- strontium cobaltite (#33): r2SCAN+U mh* (∥ c) 3.8 mₑ, hole effective mass along a 6.9 mₑ
- SrHf₂Pt₂ (#139): r²SCAN Sr 4d partial density of states at the Fermi level per eV per Sr atom 0.61, Hf 5d partial density of states at the Fermi level per eV per Hf atom 0.62, Pt 5d partial density of states at the Fermi level per eV per Pt atom 0.12
- C₈H₁₄F₂O₅ (#2): r2SCAN+rVV10 C24 3.0 GPa, C25 6.2 GPa, C26 9.5 GPa, C34 4.3 GPa, C35 0.5 GPa, C36 1.0 GPa
- Ba₃Bi₂F₁₂ (#1): r2SCAN shifted to the HSE06 gap + SOC photon energy at which the direct absorption coefficient reaches 1 μm⁻¹ 5.76 eV, computed onset–gap separation (E_onset − E_gap) 0.02 eV, photon energy at which the direct absorption coefficient reaches 10 μm⁻¹ 5.86 eV, direct-transition absorption coefficient α(589 nm) 0.00 per μm, theoretical maximum power conversion efficiency of a 0.5 μm thick solar cell from direct absorption 0.0 %
- Zr₈Co₂Ni (#12): r²SCAN (remark: metallic, and in good metals electrons carry most of the heat) B/G ratio 2.97, compressional wave velocity 4.75 km/s, vt 2.29 km/s, mean sound speed 2.58 km/s, Debye temperature 285 K, minimum lattice thermal conductivity 0.72 W/m-K
- Nb₃ZnC (#63): r²SCAN (remark: metallic, and in good metals electrons carry most of the heat) B/G ratio 2.16, compressional wave velocity 6.33 km/s, vt 3.39 km/s, mean sound speed 3.78 km/s, Debye temperature 458 K, minimum lattice thermal conductivity 1.2 W/m-K
- NaTlMoBr₆ (#163): HSE computed direct band gap 1.18 eV
- Sc₂NiGe (#11): r²SCAN Im ε_inter at ħω = 3 eV 11, Im ε_inter at ħω = 5 eV 8.6
- C₈H₆Cl₃NO (#7): r2SCAN+rVV10 volume per atom 11 Å³/atom [measured: volume 12.33 Å³/atom (293 K, diffraction)]
- SrPuF₅ (#15): r2SCAN+U Pu–F nearest-neighbor distance 2.36 Å, Sr–F nearest-neighbor distance 2.51 Å
- Lu₂TiO₅ (#63): r²SCAN band gap pressure coefficient 4.2 meV/GPa, computed bandgap volume deformation potential αV -0.66 eV, computed V(∂Eg^dir/∂V) -1.52 eV, bulk modulus 160 GPa
- Ca₂Pt₄Zn₃Ga (#115): r²SCAN free-carrier plasma frequency 4.44 eV, Fermi velocity vF (rms) 6.42 ×10⁵ m/s, resistivity–mean free path product (ρλ) 17.1 ×10⁻¹⁶ Ω m², smallest principal plasma frequency 3.77 eV, maximum Drude plasma frequency 4.73 eV, resistivity–mean free path product along the best axis 15.0 ×10⁻¹⁶ Ω m²
- YTiCo4 (F-43m): r²SCAN slope of ln(magnetic moment) vs. ln(volume) 1.45, bulk modulus 137 GPa
- MgCu3Zn9 (C2/m): r²SCAN Re(ε) at 633 nm -27, imaginary dielectric function ε2(633 nm) 25
- Pt₂AuZn₆ (#71): r²SCAN electronic DOS at the Fermi energy 0.28 per eV per atom
- TaNb2Se2S4 (P3m1): r2SCAN+rVV10 volume per atom 21 Å³/atom
- TbHoCF₂ (#156): r²SCAN E(VB) − E(VB−1) 0.00 eV
- Ba₃Al₂Te₆ (#15): r2SCAN+rVV10 band gap pressure coefficient -81.0 meV/GPa, computed bandgap volume deformation potential αV 2.06 eV, computed V(∂Eg^dir/∂V) 2.06 eV, bulk modulus 25.4 GPa
- Ti₂PdAl₈ (#123): r²SCAN resistivity–mean free path product along the worst axis 24.7 ×10⁻¹⁶ Ω m²
- Ni₄PdPt₃ (#123): HSE computed electronic band gap 0.0 eV
- Ca₂NiPd₃Sb₄ (#115): r²SCAN unscreened intraband plasma energy 4.09 eV, lowest unscreened intraband plasma energy over electric-field directions 3.40 eV, energy of the lowest plasmon mode 13.71 eV, localised surface plasmon Q factor (−ε1/ε2) for 633 nm light 0.57, percentage of solar radiation absorbed by an opaque slab 40 %, luminous transmittance of a 10 nm thick film 50 %
- KMnInCl₄ (#11): r2SCAN+U+rVV10 formation energy per atom -1.6 eV atom⁻¹
- iron(II,III) oxide (#10): r2SCAN+U volume per atom 11 Å³/atom [measured: Fe3O4 (Fd-3m): volume 10.54 Å³/atom (12 K, diffraction)]
- YSc₂P₃ (#164): r²SCAN formation energy per atom -1.7 eV atom⁻¹
- LaSc₃Ag₄ (#123): r²SCAN C11 116 GPa, C12 45.3 GPa, C13 64.3 GPa, C33 106 GPa, C44 24.9 GPa, C66 18.6 GPa
- NaHgCdF₆ (#7): r²SCAN volume per atom 14 Å³/atom
- Ba₄Ru₃NbO₁₂ (#166): r²SCAN volume per atom 14 Å³/atom
- Ni5Al3 (Pbam): r²SCAN mean Bader basin volume V_Bader of Ni 14.9 Å3, mean Bader basin volume V_Bader of Al 5.4 Å3
- BaZnMo₂O₈ (#164): r²SCAN mean Bader basin volume V_Bader of Ba 24.6 Å3, mean Bader basin volume V_Bader of Zn 8.5 Å3, mean Bader basin volume V_Bader of Mo 11.3 Å3, mean Bader basin volume V_Bader of O 17.5 Å3
- ScFe₄B₂ (#65): r²SCAN mean Bader basin volume V_Bader of Sc 9.3 Å3, mean Bader basin volume V_Bader of Fe 11.3 Å3, mean Bader basin volume V_Bader of B 10.4 Å3
- AcIrZn (#194): r²SCAN unscreened intraband plasma energy 4.15 eV, lowest unscreened intraband plasma energy over electric-field directions 4.09 eV, percentage of solar radiation absorbed by an opaque slab 42 %, luminous transmittance of a 10 nm thick film 17 %, average interband ε₂ between 800 and 2500 nm 29
- MoRuZn (#107): r²SCAN electronic DOS at the Fermi energy 0.47 per eV per atom